Ti₄CoBi₂(101) [I4/mcm], slab thickness = 6.5 Å | HSEsol | work function: 3.71 eV
Ni3GaTe2 [P63/mmc], sheet, 1 layer | r2SCAN+rVV10 | work function: 4.37 eV
PtNi2Cu5 [Pbam], Ag substituting for Ni, 1 in 8 | r²SCAN | substitution energy: 0.34 eV
Y₆As₅S [C2/m], neutral missing Y atom (v_Y) (site 2 of 2), relative to the pure elements, supercell of 36 atoms | GGA-PBEsol | formation energy: 5.07 eV
BaLa₂Te₄ [Cmcm], substitutional Bi impurity at the Te site (Bi_Te) (next to 2 Ba and 2 La), 1-in-16 replacement | AM05 (remark: doubtful: it includes the strain energy of another functional's geometry) | substitution energy: 2.46 eV
AgMnBr₃ [C2/m] | PBEsol+DMFT | largest lasting moment of a d shell in the paramagnet: 4.860 μB | largest instantaneous moment of a d shell: 4.874 μB
U2Ir2Sn [P4/mbm] | GGA-PBEsol | lattice constant a: 7.579 Å | lattice constant c: 3.490 Å
HBiSe₂O₆ [Cmc2₁], two-dimensional crystal, 2 ML | rVV10 (remark: doubtful) | ionization energy: 5.73 eV
Ru₃Pt₂Ni(112̄0) [P3m1], slab thickness = 4.1 Å | SevenNet-l3i5 (machine-learned potential) | surface energy: 2.12 J/m²
ScAl₂Si(100) [I4̄m2], slab thickness = 3.9 Å | r²SCAN | work function: 3.96 eV
RuCo2Ni [P3m1] | r²SCAN | density of states within about 0.4 eV of the Fermi level: 1.035 states/eV per atom | spin polarisation near the Fermi level: -30.95 % | largest spin moment on one atom: 1.975 μB
baddeleyite-type TiO2 [P21/c] | HSE | theoretical widest gap near the Fermi level: 3.836 eV | theoretical gap between filled and empty levels: 3.836 eV; vs experimental value: TiO2 (anatase, I41/amd): band gap 3.15 eV
RuNbO₄(100) [P4̄2₁m], slab thickness = 9.6 Å | PBEsol+DMFT | largest lasting moment of a d shell in the paramagnet: 0.588 μB | largest instantaneous moment of a d shell: 1.477 μB
CoNi₂Cu₂Al₅ [P4mm] | LDA (remark: doubtful) | spin polarisation near the Fermi level: -3.58 %
YFeIn₅ [P4/mmm] | HSE | density of states within about 0.4 eV of the Fermi level: 0.305 states/eV per atom | largest spin moment on one atom: 2.934 μB
chalcopyrite AgAlSe₂ [I4̄2d], substitutional Na impurity at the Al site (Na_Al), 1-in-8 replacement | r²SCAN | lattice constant a: 5.958 Å | lattice constant c: 11.32 Å | mean distance from the doped site to its 4 nearest neighbours: 2.726 Å | change in volume per atom: 2.045 %
CuInHf₂O₆ [R3], neutral missing Cu atom (v_Cu), supercell size: 70 atoms | rVV10 | net spin moment of the cell: 1 μB | largest spin moment on one atom: 0.148 μB
W₃Rh₅ [Amm2], neutral missing Rh atom (v_Rh) (site 2 of 3), W-rich case, periodic cell with 32 atoms | PET-OMat-S (machine-learned potential) | formation energy: 2.65 eV
LiMgCl₂Br(010) [P2₁/m], slab thickness = 7.5 Å | HSE | theoretical smallest direct gap: 6.263 eV
Ir₂Ni(001) [Pnma], slab thickness = 3.9 Å | HISS | theoretical band gap: 0.00 eV
GeS [P3m1], sheet, 5 layers | r2SCAN+rVV10 (remark: doubtful: the smearing may have much effect on the result) | electron affinity: 6.27 eV; vs experimental value: GeS (Pnma): electron affinity 4.11 eV (photoemission ionisation energy minus band gap)
Be₂Mg₄TeSe₂S₃ [Cm] | HSE | formation energy: -1.13 eV per atom
ZnGa₄As₄S(112̄0) [R3m], slab thickness = 7.9 Å | mBEEF | theoretical smallest direct gap: 1.736 eV
ZrGaSe [P4/nmm], substitutional I impurity at the Se site (I_Se), 1-in-8 replacement | LDA | density of states within about 0.4 eV of the Fermi level: 0.466 states/eV per atom
ZnIn2Se4 [P-42m] | GGA-PBEsol | formation energy: -0.56 eV per atom
Ba₃CaMg₂(101) [P4/mmm], slab thickness = 8.2 Å | LDA | density of states within about 0.2 eV of the Fermi level: 1.259 states/eV per atom
BaAg6P2 [P4/mmm], K substituting for Ba, 1 in 4 | r²SCAN | density of states within about 0.4 eV of the Fermi level: 0.291 states/eV per atom
Ru3Pt5 [P4/mmm], (110) surface, 5.8 Å film | GGA-PBEsol | density of states within about 0.2 eV of the Fermi level: 1.290 states/eV per atom
Sc2BiSe [C2/m] | HSE | elastic Debye temperature: 301.1 K
Sc₃SiSe(100) [P2₁/m], slab thickness = 14.9 Å | r2SCAN+rVV10 | work function: 3.10 eV
Zr₂N₂Te [P3̄m1], substitutional Nb impurity at the Zr site (Nb_Zr), 1-in-12 replacement | HISS | density of states within about 0.4 eV of the Fermi level: 0.095 states/eV per atom
Ag₃PS₄ [Pmn2₁], substitutional vanadium impurity at the P site, 1-in-4 replacement | GGA-PBEsol | substitution energy: -1.45 eV